Simulation summary

Formula  Symmetry  System  Method  Remark  Magnetic moment per atom [μ_B/atom]  measured
Rb2VOF5  #63  -  r2SCAN  -  0.00  -
VTaAs2Br2  -  nanosheet, both in-plane lattice constants changed by +1%  PBEsol  -  0.18  -
LiFeMnO4  #74  -  WC  -  0.81  -
Heusler MnRu2Si  Fm-3m  +3% biaxial strain in the (001) plane  PBEsol  -  0.75  -
MnVO4  Cmmm  -  PW91  -  0.56  -
CoCd8In3  #186  -  PBE  -  0.01  -
CeRuPO  #129  at a pressure of 20 GPa  r²SCAN+rVV10  -  0.15  CeRuPO (tetragonal ZrCuSiAs type, P4/nmm) at ambient pressure: saturation moment per atom 0.3 μB (single crystal, in a saturating field, in the basal plane, magnetization)
titanium monotelluride (TiTe)  #225  -  PBE  not the ground state  0.66  -